First-principles data

PBE+D3(BJ) predicts that MgCdCl4 in P2/m, no. 10 (remark: doubtful) has a directionally averaged hole effective mass (harmonic mean) of 1.957 m₀.

PBE+D3(BJ) gives S in P3221 (at 3 GPa) a directionally averaged hole effective mass (harmonic mean) of 0.527 m₀.

GLLB-SC predicts that cubic cesium lead bromide (+1.5% shear strain between [110] and [001]) has a directionally averaged hole effective mass (harmonic mean) of 0.179 m₀. Experiment gives unstrained CsPbBr3 (Pnma) a hole mass of 0.26 m_e (angle-resolved photoelectron spectroscopy).

GGA-PBEsol predicts that CaPbZr2O6 in P4/mmm, no. 123 (remark: doubtful) has a directionally averaged hole effective mass (harmonic mean) of 1.780 m₀.

LDA gives beta-InGaO3 (+1.6% biaxial strain in the (001) plane) (remark: doubtful) a directionally averaged hole effective mass (harmonic mean) of 3.760 m₀.

rev-vdW-DF2 predicts that PbZnS2 in P-6m2 has a directionally averaged hole effective mass (harmonic mean) of 1.223 m₀.

rev-vdW-DF2 gives Sn4S3Se in Imm2 (on the lattice of Pb4S3Se) a directionally averaged hole effective mass (harmonic mean) of 0.159 m₀.

rSCAN gives Pb3CdSe4 in C2/m, no. 12 a directionally averaged hole effective mass (harmonic mean) of 0.252 m₀.

GGA-PBE predicts that Cs3PBr6 in Fm-3m, no. 225 has a directionally averaged hole effective mass (harmonic mean) of 0.806 m₀.

PBE+D4 predicts that Cs4ClBr3 in Cmmm, no. 65 (remark: doubtful) has a directionally averaged hole effective mass (harmonic mean) of 1.536 m₀.

GLLB-SC predicts that yttrium scandate in P6_3/mmc, no. 194 (+0.8% uniaxial strain along [1-100]) (remark: doubtful) has a directionally averaged hole effective mass (harmonic mean) of 1.657 m₀.

GGA-PBEsol predicts that YGe2NbO8 in I-4 (+1% uniaxial strain along [100]) (remark: doubtful) has a directionally averaged hole effective mass (harmonic mean) of 1.449 m₀.

GGA-PBE predicts that an isolated sheet of tungsten ditelluride has a directionally averaged hole effective mass (harmonic mean) of 0.407 m₀.

rev-vdW-DF2 predicts that CaGeCl4 in P4/nmm, no. 129 has a directionally averaged hole effective mass (harmonic mean) of 1.281 m₀.

GGA-PBE predicts that PbMgS2 in P3m1, no. 156 has a directionally averaged hole effective mass (harmonic mean) of 0.684 m₀.

GGA-PBEsol gives InSc3O6 in Cm, no. 8 (+2.4% biaxial strain in the (010) plane) a directionally averaged hole effective mass (harmonic mean) of 2.857 m₀, an E_strained − E_unstrained of 12.66 meV per atom and an average of the two in-plane principal stresses (tension taken as positive) of 6.753 GPa.

GGA-PBE predicts that Al2TaNbO8 in Cm (+2% biaxial strain in the (010) plane) has a directionally averaged hole effective mass (harmonic mean) of 3.175 m₀, an E_strained − E_unstrained of 9.528 meV per atom and an average of the two in-plane principal stresses (tension taken as positive) of 6.300 GPa.

GLLB-SC gives Cd4PTe2Br in Pmm2, no. 25 (+0.8% uniaxial strain along [100]) a directionally averaged hole effective mass (harmonic mean) of 0.368 m₀.

GGA-PBEsol gives Zn5Se3Te2 in Imm2, no. 44 (+1% uniaxial strain along [001]) a directionally averaged hole effective mass (harmonic mean) of 0.368 m₀, an E_strained − E_unstrained of 0.279 meV per atom and a uniaxial tensile stress (negative in compression) of 0.467 GPa.

AM05 predicts that Mg2GeSiO6 in R3 has a directionally averaged hole effective mass (harmonic mean) of 2.232 m₀.

optB88-vdW gives SnPbZrTiO6 in Imm2, no. 44 (+2.4% biaxial strain in the (001) plane) a directionally averaged hole effective mass (harmonic mean) of 0.648 m₀.

PBEsol+D3(BJ) predicts that a sheet of Na2H6SnO6 (remark: doubtful) has a directionally averaged hole effective mass (harmonic mean) of 2.923 m₀.

GGA-PBEsol predicts that BaSrHfPbO6 in Pmmm, no. 47 (on the lattice of BaSrHfTiO6) (remark: doubtful) has a directionally averaged hole effective mass (harmonic mean) of 0.750 m₀.

LDA gives tetragonal zirconia (+3% uniaxial strain along [110]) (remark: doubtful) a directionally averaged hole effective mass (harmonic mean) of 1.381 m₀.